Compound; Space group; System; Method; Remark; Highest zone-center phonon frequency [cm-1]; experimental value
Sc3Ir2Ag; P4/mmm; -; DFT (LDA); without LO-TO splitting; 329; -
Ca5SeS3Te; Cm; lattice parameters set to Sr5SeS3Te values; DFT-PBEsol; without LO-TO splitting; 202; -
Fe6ZnSi; P4/mmm; -; PET-OMat-S (machine-learned potential); "doubtful: it relaxed to a cell whose proportions differ from the given one's by over 8%; without LO-TO splitting"; 341; -
SrCdS2O8; P-3m1; -; DFT-r2SCAN; without LO-TO splitting; 1196; -
monoclinic Y2O3; C2/m; +1.5% uniaxial strain along [100]; DFT-HSE06; without LO-TO splitting; 613; unstrained Y2O3 (Ia-3): highest zone-centre phonon = 592 cm⁻¹ (powder, Raman)
In2Se; P-3m1; -; DFT-HSE06; without LO-TO splitting; 118; -
hexagonal CdTe; -; at 4 gigapascals; DFT-PBEsol; without LO-TO splitting; 167; CdTe (F-43m) at ambient pressure: highest zone-centre phonon = 141 cm⁻¹ (Raman scattering)
MnAg2; P4/nmm; lattice parameters set to TiAg2 values; SevenNet-l3i5 (machine-learned potential); without LO-TO splitting; 253; -
MgTiIrGa; F-43m; -; MACE-MPA-0 (machine-learned potential); without LO-TO splitting; 348; -
MgCdZn2S4; P-42m; -; PET-OMAD-S (machine-learned potential); without LO-TO splitting; 356; -
NbTiSi; I4/mmm; on the lattice of HfTiSi; PET-MAD-S 1.6 (machine-learned potential); without LO-TO splitting; 357; -
V5Ru; Cmmm; -; DFT-HSE06; without LO-TO splitting; 319; -